Simulation summary

BaPbZrSnO6 (space group Pmm2, #25) was studied in SevenNet-0 (machine-learned potential) (remark: doubtful: the cell and its end members may not have kept one structure), where its energy of mixing ΔE_mix (reference states: Pb2ZrSnO6 and Ba2ZrSnO6, both in space group P4mm) equals 4.262 meV per atom. Within DFT-LDA, a 2D slab of WMo3O12 (tungsten molybdenum oxide) (space group Amm2, #38) (1 layer) (remark: doubtful) is found to have a vacuum work function of 8.2 eV. Within TPSS, N_P[0] in Hf2Nb2C2PN (space group I4/mmm, #139) (32-atom cell) is found to have an average DOS within approximately ±0.4 eV of the Fermi level of 0.406 states/eV per atom. Within DFT-LDA, BaCl2 (space group Pnma) is found to have a lattice parameter a of 7.630 Å, a unit cell dimension b of 4.589 Å, a c of 9.221 Å, a density of 4.284 g/cm3, an average nearest-neighbor distance of 3.043 Å and a mean interatomic distance between chlorine and its 12 nearest neighbouring atoms of 3.433 Å. In experiments on it, a = 7.865, b = 4.731, c = 9.421 Å (quoted from Brackett et al., on the paper's own axes) and the density is 3.9 g/cm³ (298 K). O_N (site 1 of 6) in YAl3In2N6 (yttrium aluminum indium nitride) (space group P3m1, #156) (1 in 24) was studied in r2SCAN+D3(BJ)-ATM (remark: doubtful), where its total spin magnetic moment of the cell equals 0.000 μB and its maximum site-projected spin moment equals 0.000 μB. W2Mo2S5Se3 (space group Cm, #8) was studied in PET-MAD-S 1.6+D3(BJ) (machine-learned potential), where its V/N equals 19 Å³ per atom. Within GGA-PBE, Al5GaAs4Sb2 (space group Cm, #8) is found to have a VRH shear modulus G of 35.71 GPa, a VRH Young's modulus of 89.27 GPa, a highest Γ-point phonon frequency of the simulation cell of 339.8 cm^-1, an energy of mixing ΔE_mix (reference states: Al3As2Sb and Ga3As2Sb, both in space group Imm2) of -2.089 meV per atom, a Hill-averaged Poisson ratio of 0.250 and an empirical-model Hv of 5.393 GPa. Within HSE06@PBE, the (110) facet of ZnO (zinc oxide) (space group F-43m, #216) (8.0 Å film) is found to have a calculated lowest direct band-gap energy E_dir of 2.881 eV. As measured, bulk ZnO (zinc blende, F-43m) has a band gap of 3.27 eV. V_Sn[0] (site 1 of 2) in Sn3GeSe8 (space group C2/m, #12) (24-atom cell, from the pure elements) was studied in PET-OMAD-S (machine-learned potential) (remark: doubtful: it includes the strain energy of another functional's geometry), where its formation enthalpy equals 2.7 eV. CsCl-type SiRu (space group Pm-3m) was studied in GGA-PBEsol, where its average DOS within approximately ±0.4 eV of the Fermi level equals 0.163 states/eV per atom. Pb2SnS2Se (space group Cm, #8) was studied in GGA-PBE, where its Debye temperature (elastic) equals 199.3 K. In_Mo (site 2 of 3) in TaMoN2 (tantalum molybdenum nitride) (space group P3, #143) (1 in 9) was studied in r²SCAN, where its ΔE_sub equals 1.9 eV.